Calculated properties

tetragonal vanadyl phosphate [P4$_2$/mbc, No. 135], uniaxial [001] strain of +1%
functional: r2SCAN meta-GGA
mean high-frequency relative permittivity: 3.834
n$_∞$ (orientational average): 1.958
Δn (n$_e$ − n$_o$): 0.174

cubic TiCo$_4$Pt [F$\bar{4}$3m, No. 216]
functional: GGA-PBEsol
wavenumber of the lowest-lying optical phonon at the Brillouin zone centre (negative if imaginary): 85.41 cm-1

trigonal Hg$_2$SSe [P3m1, No. 156]
functional: r2SCAN meta-GGA
V/N: 27.9 Å³ per atom

PbSnGePAs [P1]
functional: SOGGA
V/N: 25.3 Å³ per atom

hexagonal TiGe [P6$_3$/mmc, No. 194]
functional: DFT-LDA
electronic density of states near the Fermi level (within about 0.2 eV): 0.269 states/eV per atom
average electron speed at the Fermi level: 3.368 10⁵ m/s

tetragonal YNiIn$_5$ [P4/mmm, No. 123]
functional: r2SCAN meta-GGA
electronic density of states near the Fermi level (within about 0.2 eV): 0.431 states/eV per atom

hexagonal calcium hydride, starting from the P63/mmc structure
functional: HSE06 hybrid DFT
V/N: 11.2 Å³ per atom
experimental value: CaH2 (Pnma): volume = 12.23 Å³/atom (293 K, diffraction)

Ca3La6BC2Ga3 [C2/m], on the lattice of Ca3La6BC2Sn3
functional: r2SCAN meta-GGA
electronic density of states near the Fermi level (within about 0.4 eV): 0.941 states/eV per atom

LaNiRuGe2 [I-4m2]
functional: HSE12
calculated bandgap: 0.00 eV

Ga2AsBi [I-42d]
functional: MACE-MPA-0 (machine-learned potential)
remark: without LO-TO splitting
highest optical phonon frequency at Γ: 212 cm-1

Ni5Al7 [Amm2]
functional: EAM (force field)
remark: doubtful: it relaxed to a cell whose proportions differ from the given one's by over 8%; without LO-TO splitting
highest optical phonon frequency at Γ: 322 cm-1

cubic NbWMo$_2$ [Fm$\bar{3}$m, No. 225]
functional: MACE-MPA-0 (machine-learned potential)
V/N: 16.4 Å³ per atom

rhombohedral Ag$_3$GeF$_7$ [R3m, No. 160]
functional: HSE06 hybrid DFT
effective mass of electrons: 0.48 mₑ

rhombohedral Hf$_2$V$_3$Rh [R$\bar{3}$m, No. 166]
functional: AM05
ΔE$_f$: -0.36 eV atom⁻¹

monoclinic GaAlBSb$_3$ [Cm, No. 8]
functional: GGA-PBEsol
remark: without LO-TO splitting
highest optical phonon frequency at Γ: 544 cm-1

tetragonal TiMoCo$_3$Ga$_3$ [P$\bar{4}$m2, No. 115]
functional: PET-OMat-S (machine-learned potential)
elastic modulus C$_{44}$: 46.13 GPa
ν (Hill average): 0.414

trigonal Ta$_2$Cr$_3$C$_2$N$_3$ [P3m1, No. 156], at the lattice parameters of Ta$_2$Mo$_3$C$_2$N$_3$
functional: LAK
electronic density of states near the Fermi level (within about 0.2 eV): 0.321 states/eV per atom

CsCl-type NiGa
functional: DFT-LDA
electronic density of states near the Fermi level (within about 0.2 eV): 0.421 states/eV per atom
average electron speed at the Fermi level: 7.021 10⁵ m/s

tetragonal Cs$_2$AgPbBr$_5$Cl [I4mm, No. 107]
functional: PBEsol+D3(BJ)
electronic density of states near the Fermi level (within about 0.2 eV): 0.143 states/eV per atom

Al2PAs [Pmn21], +2.4% uniaxial strain along [010]
functional: HSE06 hybrid DFT
effective mass of electrons: 0.31 mₑ

orthorhombic SbInO$_3$ [Pnma, No. 62]
functional: MS-PBEl
harmonic mean of the directional hole effective masses: 2.086 mₑ
median of the energy distribution of optical transitions: 6.189 eV

monoclinic Y$_2$ZnSnO$_6$ [C2/m, No. 12], at 5 GPa
functional: GGA-PBEsol
calculated direct band gap: 2.751 eV

trigonal Al$_7$Mn$_3$ [P3m1, No. 156]
functional: GGA-PBEsol
magnetic moment: 0.15 μB per atom

tetragonal LaRu$_2$Si$_2$ [I4/mmm, No. 139]
functional: PBEsol+U+SOC
electronic density of states near the Fermi level (within about 0.2 eV): 0.440 states/eV per atom

orthorhombic Cu$_6$GaSb [Pmm2, No. 25]
functional: AM05
remark: without LO-TO splitting
highest optical phonon frequency at Γ: 243 cm-1

Sc2TiIn [P4/mmm]
functional: GGA-PBEsol
V/N: 20.8 Å³ per atom

PuGe3 [Pm-3m]
functional: GGA-PBEsol
remark: not the ground state
mass density: 10.45 g/cm3
average nearest-neighbor distance ⟨d$_{NN}$⟩: 2.961 Å
unit-cell edge length a: 4.188 Å
avg. NN distance at the Ge site (12 neighbors): 2.961 Å
experimental value: density = 10.07 g/cm³ (AuCu3 type, X-ray), a = 4.223 Å (cubic)

tetragonal MgAu$_2$F$_{12}$ [P$\bar{4}$m2, No. 115], at 0.5 GPa
functional: DFT-LDA
V/N: 13.7 Å³ per atom

orthorhombic Au$_2$MgGeS$_4$ [Pmn2$_1$, No. 31]
functional: r2SCAN meta-GGA
ΔE$_f$: -0.52 eV atom⁻¹

tetragonal V$_4$Fe$_4$Zn$_3$Cu [I4mm, No. 107]
functional: SevenNet-0 (machine-learned potential)
remark: without LO-TO splitting
highest optical phonon frequency at Γ: 303 cm-1

K2BaPtO4 [I-4m2], +2% biaxial strain in the (001) plane, other dimensions held
functional: r2SCAN meta-GGA
reflectivity at 589 nm: 13.88 %
589 nm refractive index: 1.247
optical constant k at λ = 589 nm: 0.862
193 nm refractive index: 2.408
optical constant k at λ = 193 nm: 0.788

Cd2HgSSe2 [P-3m1]
functional: AM05
ΔE$_f$: -0.40 eV atom⁻¹